Computed values

crystal & space group & case & functional & remark & result & observed \\
\hline
NaSbBr₂F₂ & C2/c & - & r²SCAN & - & density 4.18 g/cm³; energy above competing phases 9 meV/atom; cohesive energy 3.21 eV/atom & - \\
Ca2Pt3Si & R-3m & - & r²SCAN & - & spin polarisation of the current, negative for the minority spin 0.0 %; lowest plasma frequency of any direction 3.99 eV; highest plasma frequency of any direction 6.38 eV; resistivity times mean free path 13.7 10⁻¹⁶ Ω m²; resistivity times mean free path, along the best axis 8.6 10⁻¹⁶ Ω m²; resistivity times mean free path, along the worst axis 19.4 10⁻¹⁶ Ω m² & - \\
HfSb & P6/mmm & - & a learned potential, which relaxed it where DFT didn't & - & volume, as a learned potential alone relaxes it 24.92 Å³ per atom; formation energy, as a learned potential alone relaxes it -0.464 eV per atom; energy above rivals, as a learned potential alone relaxes it 257 meV per atom & - \\
ZnAuTi₆ & Fm3̄m & - & a learned potential, at 300 K with vibrations, on a structure that the potential relaxed and DFT didn't & - & volume at 300 K with vibrations by a learned potential 16.67 Å³ per atom & - \\
Sb₂O₂Te & Fmm2 & - & r²SCAN & - & formation energy -0.87 eV per atom & - \\
PbTl₄O₃ & R3̄m & - & optB86b-vdW & - & formation energy -0.74 eV per atom & - \\
tetragonal bismuth oxyiodide & - & - & r²SCAN & - & mean electron effective mass 0.32 electron masses & - \\
LuLiO₂ & Pnma & - & r²SCAN, of the electrons alone & - & refractive index 1.899; birefringence 0.113 & - \\
chalcopyrite zinc tin arsenide & I4̄2d & - & HSE & - & net magnetic moment 0.00 μB per atom & - \\
Cu₂Mg₂Ca₃As₄ & P3̄m1 & - & r²SCAN+rVV10 & - & density 4.28 g/cm³; energy above competing phases 11 meV/atom; cohesive energy 3.82 eV/atom & - \\
Zr₃RbC₂O₂ & R3̄m & - & GGA-PBEsol & - & density 6.22 g/cm³; states at Fermi level 0.12 per eV per atom & - \\
CsLuC₂O₆ & P4̄m2 & - & HSE & - & volume 18.0 Å³ per atom & - \\
Zn₃TiLi₂ & P4/mmm & - & GGA-PBE & - & formation energy -0.17 eV per atom & - \\
In₄Ca₅Li₆Cl₂₀ & P3̄ & - & r²SCAN+rVV10 & - & net magnetic moment 0.00 μB per atom & - \\
AlGa & I4/mmm & - & GGA-PBEsol & - & volume 17.2 Å³ per atom & - \\
silver tantalate & Cc & - & r²SCAN & - & volume 14.5 Å³ per atom & AgTaO3 (R3c): volume = 12.10 Å³/atom (diffraction) \\
Ru₇Ti₅Sb₃ & R3m & - & r²SCAN & the magnetic order is undecided & net magnetic moment 0.04 μB per atom & - \\
Ga₃InZn & I4mm & - & anisotropic Eliashberg theory in r²SCAN & - & superconducting temperature by anisotropic Eliashberg theory in r2SCAN 4.4 K & - \\
NaInBi2 & P4/mmm & - & GGA-PBEsol & - & rise of pressure for each kelvin at fixed volume and 300 K by PBEsol 3.13 MPa/K; adiabatic warming under pressure at 300 K by PBEsol 16.0 K/GPa & - \\
NaCs₂SbF₆ & Fm3̄m & - & r²SCAN & - & density 4.66 g/cm³; energy above competing phases 64 meV/atom; cohesive energy 3.82 eV/atom & - \\
AuI₂Cl & I4/mcm & spin-paired calculation & r²SCAN+rVV10 & - & volume 35.1 Å³ per atom & - \\
SnY & P6₃/mmc & - & a learned potential, at 300 K with vibrations, on a structure that the potential relaxed and DFT didn't & - & volume at 300 K with vibrations by a learned potential 29.73 Å³ per atom & - \\
antimony selenoiodide & P3m1 & gap: own, wavelength: 589, thickness: 500 & r²SCAN+D4 with independent particles and r²SCAN+D4's gap, where absorption reaches 1 per μm & by direct transitions alone, 0.07 eV above the indirect gap & photon energy at which absorption reaches 1 per μm 1.46 eV & - \\
wurtsalt ZrZnN₂ & - & temperature: 300, carriers: holes, doping: 19 & r²SCAN & - & mobility of holes at 300 K by AMSET along the second-best axis 159 cm²/(V s); share of polar phonons in the pure crystal's scattering of holes at 300 K 83 %; rate at which polar phonons scatter holes in the pure crystal at 300 K 18.1 per ps; mobility with 10¹⁹ holes per cm³ at 300 K by AMSET 114 cm²/(V s); conductivity with 10¹⁹ holes per cm³ at 300 K by AMSET 182 S/cm; peak figure of merit with holes at 300 K for an assumed lattice 0.52 & - \\
Cu3Ga3Se4Br4 & I222 & - & r²SCAN+D4 & - & formation energy -0.64 eV per atom & - \\
ScKO₂ & R3̄m & - & r²SCAN & - & theoretical least direct gap 4.67 eV & - \\
IrCsS₂ & R3̄m & temperature: 300 & Boltzmann equation in PET-MAD, on a structure that the potential relaxed and DFT didn't & - & mean lattice thermal conductivity at 300 K by the Boltzmann equation in a learned potential 4.26 W/(m K); lattice thermal conductivity in its best direction at 300 K by the Boltzmann equation in a learned potential 5.81 W/(m K); lattice thermal conductivity in its worst direction at 300 K by the Boltzmann equation in a learned potential 1.18 W/(m K); ratio of the best direction's lattice thermal conductivity to the worst's at 300 K by the Boltzmann equation in a learned potential 4.94; mean lattice thermal conductivity with one isotope of each element at 300 K by the Boltzmann equation in a learned potential 4.29 W/(m K); mean width of the phonons, as a share of their frequency, at 300 K by the Boltzmann equation in a learned potential 3.6 % & - \\
Al₄CaLi & F4̄3m & - & r²SCAN & - & density 2.16 g/cm³; energy above competing phases 56 meV/atom; cohesive energy 3.19 eV/atom; states at Fermi level 0.60 per eV per atom & - \\
ErSI & R3̄m & - & r²SCAN+rVV10 & - & formation energy -2.04 eV per atom & - \\
NaTlO2 & R-3m & - & r²SCAN & - & bulk modulus 88 GPa & - \\
ScAgTe₂ & R3̄m & - & r²SCAN+rVV10 & - & lowest optical vibration 53 cm⁻¹; highest vibration at Γ, with the longitudinal shift 244 cm⁻¹ & - \\
MgPdSn & Pnma & - & r²SCAN, from the optical spectrum & - & plasma energy of the free electrons 5.02 eV & - \\